Computed values

Task: estimate the r2SCAN+SOC result for Hf3OTa in Pm-3m (uniaxial strain ε = +1.5% along [110]).
Answer: electronic density of states near the Fermi level (within about 0.2 eV) 0.441 states/eV per atom, strain energy per atom 2.810 meV/atom and σ (uniaxial, tension positive) 3.422 GPa

Task: estimate the PET-OMAD-S (machine-learned potential) result for GeOs4Si3 in R3.
Answer: E_f -0.27 eV per atom

Task: estimate the HSE06 result for As2GaIn4N3 in R3m.
Answer: computed E_g 0.00 eV

Q: What does PBEsol give for AlRbSi in P-6m2?
A: The m_h* (harmonic average over directions) is 0.255 mₑ, the Hill-averaged shear modulus G_H is 22.58 GPa, the E_Hill is 55.30 GPa, the C11 is 102.8 GPa and the C12 is 32.81 GPa.

Task: estimate the CAM-B3LYP result for Li3S4Ta in P-43m.
Answer: computed minimum direct band gap 7.380 eV

Q: What does LDA give for Ni2Cu3 in R-3m?
A: The magnetization M is 0.00 μB/atom.

Q: What does N12 give for rock-salt tantalum carbide in Fm-3m (uniaxial strain ε = -1.5% along [111])?
A: The cell volume per atom is 10.7 Å^3/atom.
As measured, unstrained TaC (Fm-3m) has a volume of 11.04 Å³/atom (diffraction).

Task: estimate the LDA result for IrN2PtSr2 in Pmmm.
Answer: electronic density of states near the Fermi level (within about 0.2 eV) 0.282 states/eV per atom

Task: estimate the LDA result for AlGeLaZn2 in Imm2.
Answer: E_f -0.50 eV per atom

Q: What does MACE-MPA-0 (machine-learned potential) give for ScO2 in P-1 (+3% uniaxial strain along [001]) (remark: without LO-TO splitting)?
A: The maximum zone-center phonon frequency (no LO-TO splitting) is 1002 cm-1.

Task: estimate the r2SCAN result for CaO2Sr in R-3m.
Answer: m_e* 0.54 mₑ

Task: estimate the r2SCAN result for AlGa3 in Pm-3m.
Answer: cell volume per atom 17.1 Å^3/atom